compound & space group & experiment & method & result \\
\hline
orthorhombic MnFeAl₂ & Pmm2, #25 & - & r2SCAN meta-GGA & largest spin moment within a sphere 3.11 μB \\
FeGeSbO6 & P-31c & - & r2SCAN+U & largest spin moment within a sphere 4.10 μB; mean spin splitting in the top 1 eV of filled states 0.014 eV; mean spin splitting in the bottom 1 eV of empty states 0.002 eV; best other order less best altermagnet 7.3 meV per magnetic atom \\
orthorhombic Sr₂Fe₂O₅ & Pbam, #55 & Sr2Fe2O5 (Pnma): ordered moment 4.5 μB (for Fe, 77 K) & r2SCAN+U & largest spin moment within a sphere 3.72 μB; best other order less best altermagnet -142 meV per magnetic atom \\
monoclinic Ba₄YIr₃O₁₂ & C2/m, #12 & - & r2SCAN meta-GGA & largest spin moment within a sphere 0.42 μB \\
monoclinic nickel selenite & C2/m, #12 & NiSeO3 (Pnma): ordered moment 2.11 μB (for Ni, 2.3 K, neutron powder diffraction) & r2SCAN+U+rVV10 & largest spin moment within a sphere 1.69 μB; best other order less best altermagnet -1.2 meV per magnetic atom \\
Mn7V5O16 & P21/c & - & r2SCAN+U & largest spin moment within a sphere 4.01 μB; mean spin splitting in the top 1 eV of filled states 0.008 eV; mean spin splitting in the bottom 1 eV of empty states 0.007 eV \\
hexagonal K₆FeS₄ & P6₃mc, #186 & - & r2SCAN+rVV10 & largest spin moment within a sphere 3.33 μB; mean spin splitting in the top 1 eV of filled states 0.001 eV; mean spin splitting in the bottom 1 eV of empty states 0.020 eV \\
Zr2CoSi & Pmc21 & - & r2SCAN meta-GGA & largest spin moment within a sphere 1.27 μB; best other order less best altermagnet -43 meV per magnetic atom \\
orthorhombic Mg₂FeRuGe₂ & Ibam, #72 & - & r2SCAN meta-GGA & largest spin moment within a sphere 2.60 μB \\
hexagonal Ti₂Cr₂AlC₃ & P6₃/mmc, #194 & - & r2SCAN meta-GGA & largest spin moment within a sphere 1.75 μB; best other order less best altermagnet -65 meV per magnetic atom \\
triclinic Na₂Cu₂Si₄O₁₁ & P1̄, #2 & - & r2SCAN+U & largest spin moment within a sphere 0.74 μB \\
orthorhombic FeAlF₅ & Immm, #71 & - & r2SCAN+U & largest spin moment within a sphere 3.42 μB \\